Crystal, Space group, Case, Theory, Remark, Result, experiment
BaNiCu2(11-20) surface, "R3m, rhombohedral", thickness t = 10.4 Å, r2SCAN, -, mean distance to the nearest neighbour 2.500 Å; distance between the film's outermost nuclei 9.610 Å; shortest distance between two atoms 2.355 Å, -
CdGe2O5(010) surface, "P-1, triclinic", thickness t = 9.9 Å, SOGGA, doubtful: it includes the strain energy of another functional's geometry, surface energy 1.2 J/m², -
ZrNb3O6, "R-3, rhombohedral", "titanium-for-niobium substitution (TiNb), 1 of 12 replaced", HSE06, -, lattice constant a 8.153 Å; lattice constant c 14.41 Å; mean distance from the doped site to its 5 nearest neighbours 2.071 Å; change in volume per atom -0.675 %, -
Cu2SnCl6, -, "Au substituting for Cu in a sheet, 1 in 8", HSE06, -, calculated gap between filled and empty levels 2.436 eV, -
ordered K0.8Na0.2At(11-20) surface, "R-3m, rhombohedral", thickness t = 7.5 Å, HSEsol, -, ionization potential 5.6 eV, -
Ba2ThS6, P42/nmc, "(100) surface, 8.2 Å film", r²SCAN+SOC, -, calculated smallest direct gap 1.064 eV, bulk Ba2ThS6 (P42/nmc): band gap 2.46 eV (optical measurement)
InGa3P3As, "Amm2, orthorhombic", "neutral hydrogen at an interstitial site (H_i), 32-site supercell, all Δμ = 0 relative to the elemental phases", PBEsol, -, formation energy 1.6 eV, -
TaRh(100) surface, "Pmma, orthorhombic", thickness t = 20.4 Å, r²SCAN+rVV10, -, density of states within about 0.2 eV of the Fermi level 0.693 states/eV per atom, -
NbV4In, "F-43m, cubic", "neutral vacancy on the indium sublattice (v_In), supercell size: 24 atoms", r2SCAN, -, mean outward shift of the defect site's first shell of neighbours -0.009 Å; largest shift of a host atom 0.022 Å, -
Fe2PdNi6, "C2/m, monoclinic", -, PBEsol+DMFT, -, calculated band gap 0.0 eV, -
ullmannite-type IrSbSe, P213, -, r2SCAN, -, volume 20 Å³ per atom, -
KBa2BiO5, "Immm, orthorhombic", "sulfur-for-oxygen substitution (SO) (next to 1 Bi), 1 of 20 replaced", HSE06, -, lattice constant a 4.296 Å; lattice constant b 6.595 Å; lattice constant c 12.21 Å; mean distance from the doped site to its nearest neighbour 2.501 Å; change in volume per atom 2.932 %, -